| Crystal | Space group | Method | Remark | Result | observed |
|---|---|---|---|---|---|
| Cs$_{3}$Pt$_{2}$O$_{4}$ | Cmcm | r2SCAN shifted to the HSE06 gap | - | calculated onset above band gap 0.01 eV; onset of direct absorption at 10 per μm 1.14 eV; direct absorption at 589 nm 1.8 per μm; efficiency of an ideal solar cell 0.5 μm thick by direct absorption 30.0 % | - |
| C$_{15}$H$_{12}$AgF$_{3}$N$_{4}$O$_{3}$S | P$\bar{1}$ | r2SCAN+rVV10 shifted to the HSE06 gap | - | refractive index at long wavelengths 1.78; electronic permittivity 3.16; refractive index at 589 nm 1.84; birefringence at long wavelengths 0.432; birefringence at 589 nm 0.527; Abbe number 15 | - |
| Ca$_{4}$ZrTa$_{3}$N$_{8}$ | R$\bar{3}$m | r2SCAN | metallic, and in good metals electrons carry most of the heat | bulk over shear modulus 1.34; longitudinal sound speed 7.29 km/s; transverse sound speed 4.46 km/s; mean sound speed 4.93 km/s; Debye temperature 636 K; minimum lattice thermal conductivity 1.7 W/(m K) | - |
| RbPrSe$_{2}$ | R$\bar{3}$m | r2SCAN+rVV10 | - | bulk over shear modulus 1.64; longitudinal sound speed 3.76 km/s; transverse sound speed 2.18 km/s; mean sound speed 2.42 km/s; Debye temperature 225 K; minimum lattice thermal conductivity 0.44 W/(m K) | - |
| Sr$_{6}$Ag$_{5}$Sn | Cmmm | r2SCAN | - | resistivity times mean free path along worst axis 25.7 ×10⁻¹⁶ Ω m² | - |
| double perovskite ReCoBa<sub>2</sub>O<sub>6</sub> | - | r2SCAN+U | - | bulk modulus 141 GPa | - |
| Cs$_{2}$Mg$_{2}$InCl$_{7}$ | I4/mmm | r2SCAN+rVV10 | - | formation energy -2.1 eV/atom | - |
| C28H28N2O8 | P-1 | r2SCAN+rVV10 | - | electron density of states mass 13 m_e; effective density of conduction states at 300 K 1.1e+21 per cm³; distance to the next conduction band 0.01 eV; hole mass 1.5 m_e; hole density of states mass 2.9 m_e; effective density of valence states at 300 K 1.3e+20 per cm³ | - |
| La$_{2}$YRh$_{4}$Ge$_{3}$ | P$\bar{4}$m2 | r2SCAN | - | permittivity at 633 nm (ε1) 10; permittivity at 633 nm (ε2) 18 | - |
| ScNbRu2 | Fm-3m | r2SCAN | - | elastic constant (C11) 391 GPa; elastic constant (C12) 117 GPa; elastic constant (C44) 80.2 GPa | - |
| Ca$_{4}$Au$_{3}$Ge | Pmm2 | r2SCAN | - | nearest neighbours (Au–Au) 2.87 Å; nearest neighbours (Au–Ge) 2.87 Å; nearest neighbours (Ca–Ge) 3.08 Å; nearest neighbours (Ca–Au) 3.09 Å | - |
| Fe$_{2}$MnGa | I4/mmm | r2SCAN | - | unscreened plasma energy of free electrons 6.11 eV; least unscreened plasma energy over polarisations 6.02 eV; lowest plasmon 17.33 eV; plasmonic quality −ε1/ε2 at 633 nm 0.44; sunlight absorbed by an opaque piece 36 %; daylight through a 10 nm film 31 % | - |
| Bi$_{2}$O$_{2}$(BO$_{3}$) | Cmc2$_{1}$ | r2SCAN | - | unscreened plasma energy of free electrons 2.19 eV; least unscreened plasma energy over polarisations 1.18 eV; lowest plasmon 10.89 eV; sunlight absorbed by an opaque piece 77 %; daylight through a 10 nm film 82 %; width of hyperbolic range 0.46 eV | - |
| MnFeB$_{2}$ | Amm2 | r2SCAN | - | net magnetic moment 1.1 μB/atom | MnFeB2 (alloy, Pnma): saturation moment per atom = 0.6816 μB (magnetometry) |
| Ra$_{3}$OsO$_{7}$ | P4/mbm | r2SCAN | - | energy above hull 9 meV/atom; cohesive energy 5.09 eV/atom; density 8.72 g/cm³; formation energy with spin-orbit coupling -2.149 eV/atom | - |
| Zr2CSe | R3m | r2SCAN | - | nearest neighbours (Zr–C) 2.30 Å; nearest neighbours (Zr–Se) 2.79 Å | - |